Calculations on Zn3MgO4 [P-43m, cubic] (uniaxially strained by -4.5% along [001], zero transverse strain) with MN15 yield a calculated band gap of 4.90 eV. When Mg0.25Zn0.75O (alloy, wurtzite, P63mc) is measured, the band gap is 3.8 eV (film, 300 K, optical absorption).